{"compound": "Fe2BiSbO8", "space_group": "Immm", "system": "+2.4% uniaxial strain along [100]", "method": "r2SCAN+rVV10", "calculated minimum direct band gap [eV]": 0.861}
{"compound": "InAl2P2As", "space_group": "I-4m2", "method": "GW (G0W0 from r2SCAN)", "calculated minimum direct band gap [eV]": 2.560}
{"compound": "tetragonal Na₂MgSiSe₄", "space_group": "I-42m", "method": "r²SCAN", "calculated minimum direct band gap [eV]": 2.833}
{"compound": "cubic CuPF₆", "space_group": "Fm-3m", "method": "HSE06", "calculated minimum direct band gap [eV]": 3.335}
{"compound": "rhombohedral Hg₄ZnSSe₄", "space_group": "R3m", "method": "HSE06", "calculated minimum direct band gap [eV]": 0.153}
{"compound": "In4GaP4As", "space_group": "I-4m2", "system": "at 0.5 GPa", "method": "DSH", "calculated minimum direct band gap [eV]": 1.361}
{"compound": "rhombohedral MgGeN₂", "space_group": "R3m", "system": "[0001] axis strained uniaxially by -0.5%", "method": "PBEsol", "calculated minimum direct band gap [eV]": 0.227, "experimental value": "MgGeN2 (Pna21): band gap = 4.28 eV (film, optical transmittance)"}
{"compound": "Cs5ClI4", "space_group": "Immm", "system": "on the lattice of Rb5ClI4", "method": "r²SCAN", "calculated minimum direct band gap [eV]": 4.582}
{"compound": "rhombohedral MgAl₂TiO₆", "space_group": "R3", "method": "AM05", "calculated minimum direct band gap [eV]": 3.591}
{"compound": "orthorhombic ScGaAlN₃", "space_group": "Imm2", "method": "WC", "calculated minimum direct band gap [eV]": 2.017}
{"compound": "rhombohedral In₂Al₃P₄Sb", "space_group": "R3m", "method": "LAK", "calculated minimum direct band gap [eV]": 1.296}
{"compound": "B3 BeS", "system": "+1.5% (110) biaxial strain, out-of-plane dimension fixed", "method": "HSE06", "calculated minimum direct band gap [eV]": 6.603}
{"compound": "monoclinic ZnN₆", "space_group": "P2₁/c", "system": "+1.5% (100) biaxial strain, out-of-plane dimension fixed", "method": "HSE12s", "calculated minimum direct band gap [eV]": 5.481}
{"compound": "rhombohedral Ag₂ZrCl₆", "space_group": "R-3", "method": "HSE06+D3(BJ)", "calculated minimum direct band gap [eV]": 4.238, "hole effective mass (harmonic mean over directions) [m_0]": 4.291, "arithmetic mean of the Voigt and Reuss shear moduli [GPa]": 6.72, "Hill-averaged Young's modulus [GPa]": 18.35, "second-order elastic constant C11 [GPa]": 32.72, "second-order elastic constant C12 [GPa]": 22.92}
{"compound": "β-TeO₃", "system": "[0001] axis strained uniaxially by +3%", "method": "LDA", "calculated minimum direct band gap [eV]": 1.268}
{"compound": "orthorhombic YScInN₃", "space_group": "Imm2", "system": "-1.5% (001) biaxial strain, out-of-plane dimension fixed", "method": "HSE06", "calculated minimum direct band gap [eV]": 2.644}